DFT results

Task: estimate the MACE-MPA-0 (machine-learned potential) result for Zr8Rh [I4/mmm, tetragonal].
Answer: volume 22 Å³/atom

Q: What does r2SCAN give for Ni5In2Sn [I4/mmm, tetragonal]?
A: The formation energy is 0.0 eV/atom.

Q: What does r2SCAN give for ScRhGe [P-62m, hexagonal] (+0.8% axial strain in the [11-20] direction)?
A: The volume is 16 Å³/atom.

Experimentally, unstrained WIr (Pmma) has a volume of 14.78 Å³/atom (diffraction).
Q: What does HSE06 give for B19 WIr (+2.4% axial strain in the [001] direction)?
A: The volume is 15 Å³/atom.